First-principles data

H2Mg2O3 (space group P-3m1, trigonal); rev-vdW-DF2; V/N 9 Å3/atom
C6F4S4 (space group P2_1/c, monoclinic); HSE06+D3(BJ); V/N 16 Å3/atom
LaYO2Te (space group I4mm, tetragonal); PBEsol; V/N 20 Å3/atom
orthorhombic BaSi2 (space group Pnma, orthorhombic), -0.75% (010) biaxial strain; PET-OMAD-S+D3(BJ) (machine-learned potential); V/N 26 Å3/atom; vs experiment: unstrained BaSi2 (Pnma): volume = 29.03 Å³/atom (diffraction)
Al2Zr2Se3S3 (space group Pm, monoclinic); r2SCAN+SOC; V/N 21 Å3/atom
MgGa2HfO6 (space group R3, rhombohedral), uniaxial strain ε = -1.5% along [0001]; r²SCAN; V/N 10 Å3/atom
MnSO4 (space group Cmcm); r²SCAN; V/N 12 Å3/atom; vs experiment: volume = 12.09 Å³/atom (diffraction)
NbPd2 (space group Immm), +1.2% biaxial strain in the (001) plane; r2SCAN+SOC; V/N 16 Å3/atom